Within EAM (force field), CuZr (Pm-3m) (-0.8% uniaxial strain along [110]) is found to have an E$_{strained}$ − E$_{unstrained}$ of 0.568 meV per atom and an axial stress under uniaxial loading (tensile positive) of -1.356 GPa.
Within PET-OMat-S (machine-learned potential), AgSnCu$_{2}$ (P$\bar{6}$m2, hexagonal) is found to have a wavenumber of the lowest-lying optical phonon at the Brillouin zone centre (negative if imaginary) of 96.50 cm^-1.
Within HSE06@PBE, Zn$_{2}$MgS$_{3}$ (P3m1, trigonal) is found to have a computed VBM–CBM gap of 3.5 eV.
Ag$_{2}$BaAs$_{2}$ (I4/mmm, tetragonal) (+3% uniaxial strain parallel to [100]) was studied in GGA-PBEsol, where its unit cell dimension c equals 11.01 Å, its crystallographic density D$_{x}$ equals 7.288 g/cm3, its avg. NN distance r$_{NN}$ equals 2.810 Å, its d$_{min}$(As–first shell) equals 2.604 Å, its longest As bond length in the first coordination shell equals 2.724 Å and its mean strain normal to the load axis equals -0.883 %. Experiment gives unstrained Ag2BaAs2 (I4/mmm) a = 4.603, c = 10.867 Å (295 K, diffraction).
Within SevenNet-l3i5 (machine-learned potential), ReCuO$_{4}$ (Fd$\bar{3}$m, cubic) is found to have a volume per atom of 14 Å³ per atom.
HgInGaSe4 (Aem2) was studied in GGA-PBEsol, where its volume per atom equals 27 Å³ per atom.
A sheet of MoSSe (+2% biaxial strain in its plane) was studied in GGA-PBE (remark: doubtful), where its conduction band minimum below the vacuum level equals 4.8 eV.
Within GGA-PBE, PbCdAs$_{2}$ (P$\bar{4}$m2, tetragonal) is found to have a volume per atom of 31 Å³ per atom.